Computed values

With r2SCAN meta-GGA, we obtain for CoVB (#63) a maximum on-site magnetic moment of 1.74 μ_B, a saturation magnetization of 0.70 T, an abs(P(E_F)) of 15 % and an energy advantage of parallel spin alignment over the best alternative arrangement of 4.9 meV per magnetic atom.
With DFT (PBEsol), we obtain for NiScB4 (#65) a direction-averaged CLTE (PBEsol, full QHA, T = 300 K) of 7.7 ppm/K and a PBEsol thermal expansion mode cancellation ratio −α_neg/α_pos at 300 K of 0.0 %.
Calculations on MnCrTeO6 (Pc) with r²SCAN+U yield a volumetric mass density of 5.75 g cm⁻³ and a signed distance to the hull of all other phases (positive above) of 14 meV per atom.
Calculations on silver nitrate (#40) with r2SCAN meta-GGA yield a magnetic moment per atom of 0.0 Bohr magnetons per atom.
Calculations on La4O3N2 (#63) with DFT (PBE) yield a volumetric mass density of 6.51 g cm⁻³, a signed distance to the hull of all other phases (positive above) of 64 meV per atom and an atomization energy per atom of 6.50 eV atom⁻¹.
Calculations on Cu6Na4O5 (#190) with r2SCAN meta-GGA yield a V/N of 14 Å³ per atom.
In experiments on WN (δ, WC-type, P-6m2), the formation enthalpy is -24.5 kJ/mol (298 K). Calculations on tungsten mononitride (#166) with DFT (PBE) yield an enthalpy of formation of 0.0 eV atom⁻¹.
In the lab, NaAuF4 (I4/mcm) shows a volume of 13.90 Å³/atom (diffraction). With r2SCAN meta-GGA, we obtain for sodium tetrafluoroaurate (#124) a V/N of 14 Å³ per atom.
With r²SCAN+rVV10, we obtain for TlSbO3 (#163) an enthalpy of formation of -1.4 eV atom⁻¹.
Calculations on BaLu2F8 (C2/m) with DFT (PBE) yield a theoretical band gap of 6.9 eV.
With r²SCAN+rVV10, we obtain for KBr2F (#123) a volumetric mass density of 3.41 g cm⁻³, a signed distance to the hull of all other phases (positive above) of 25 meV per atom and an atomization energy per atom of 2.66 eV atom⁻¹.
With DD-r²SCANH, we obtain for α-calcium borohydride (#70) a theoretical band gap of 8.4 eV.